InTeI (P21/c)
functional: PBE+D3(BJ)
hole mass (harmonic mean over directions): 0.581 m_e

ceria (CeO2) (Fm-3m), neodymium replacing cerium (Nd_Ce), 1 of 8 replaced
functional: DFT (PBE)
lattice constant a: 5.462 Å
mean distance from the doped site to its 8 nearest neighbours: 2.370 Å
change in volume per atom: -0.099 %

PtPd3Ni2Si3 (Amm2)
functional: WC
remark: doubtful: it includes the strain energy of another functional's geometry
formation energy: -0.69 eV/atom

W4GaS8 (F-43m), (001) surface, 14.7 Å film
functional: PET-OMat-S (machine-learned potential)
surface energy: 0.42 J/m2

orthorhombic dinickel germanide
functional: DFT (PBE)
volume: 12.0 Å³/atom

MnFeNi2 (110) surface (Pmmm), 6.3 Å slab
functional: DFT (PBE)
magnetic moment: 1.99 μB/atom

ordered Zr0.75Ti0.25N (P4/mmm), carbon replacing nitrogen (C_N) (next to 1 Ti and 5 Zr), 1 of 16 replaced
functional: DFT-LDA
density of states within about 0.4 eV of the Fermi level: 0.365 states/eV per atom

FeB-type titanium monosilicide (100) surface (Pnma), 12.9 Å slab
functional: DFT-LDA
computed band gap: 0.00 eV
observed: bulk TiSi (Pnma): band gap = 0 eV (metallic, no gap)

Cs2Se3 (100) surface (Cmc21), 8.1 Å slab
functional: PET-OMAD-S (machine-learned potential)
surface energy: 0.17 J/m2

ZrSn3Se7S (Cm)
functional: PBE+D3(BJ)
energy of mixing from ZrSn3Se8 and ZrSn3S8 in the P-3m1 structure: -2.703 meV/atom

AlB2N2P (100) surface (Imm2), 5.1 Å slab
functional: PET-MAD-S 1.6 (machine-learned potential)
surface energy: 1.50 J/m2

Au2CdHfSn2 (11-20) surface (R3m), 6.9 Å slab
functional: revPBE
work function: 4.06 eV

1T-HfSe2 (P-3m1), sheet, 2 layers
functional: HSE06@PBE
computed smallest direct gap: 2.373 eV
observed: bulk HfSe2 (1T, P-3m1): smallest direct gap = 2.02 eV (reflectivity)

ordered In0.5Al0.5Sb (11-20) surface (P3m1), 8.9 Å slab
functional: HSE06@PBE
ionization potential: 5.17 eV

Fe8CN (Fm-3m), neutral carbon-on-nitrogen antisite defect (C_N), supercell size: 40 atoms, reference: pure elements
functional: PET-OMat-S (machine-learned potential)
formation energy: 0.86 eV

AlGa3Se2S2, free-standing 2D crystal
functional: PBE+D3(BJ)
remark: doubtful
electron affinity: 3.65 eV

Be2BiI (P3m1), (11-20) surface, 10.3 Å film
functional: DFT (PBEsol)
remark: doubtful: the cells may differ in a second way, such as a distortion that only some of them made, so their differences needn't come from the stated change
mean distance to the nearest neighbour: 2.397 Å
distance between the film's outermost nuclei: 9.159 Å
shortest distance between two atoms: 2.179 Å

K3BaSe2Cl (P4/mmm), neutral Cl vacancy, 28-atom cell
functional: DFT (PBEsol)
mean outward shift of the defect site's first shell of neighbours: 0.082 Å
largest shift of a host atom: 0.100 Å

Si3CGe2 (P3m1), (11-20) surface, 9.1 Å film
functional: DFT (PBEsol)
surface energy: 0.61 J/m2

ordered GaP0.5As0.5 (P3m1)
functional: DFT (PBEsol)
lattice constant a: 3.909 Å
lattice constant c: 19.36 Å

A15 Nb3Rh, neutral vacant niobium site (Vac_Nb), 32-atom supercell, Rh-rich conditions
functional: DFT (PBEsol)
formation energy: 2.65 eV

Laves phase CsBi2, cadmium replacing bismuth (Cd_Bi), 1 of 16 replaced
functional: rev-vdW-DF2
remark: doubtful: it includes the strain energy of another functional's geometry
substitution energy: 0.56 eV

Si2CGe (010) surface (Cm), 8.6 Å slab
functional: DFT (PBE)
density of states within about 0.2 eV of the Fermi level: 0.147 states/eV per atom

Nb2Sn2S5ClSe2 (P3m1), middle pair
functional: PBE+D3(BJ)
density of states within about 0.4 eV of the Fermi level: 0.291 states/eV per atom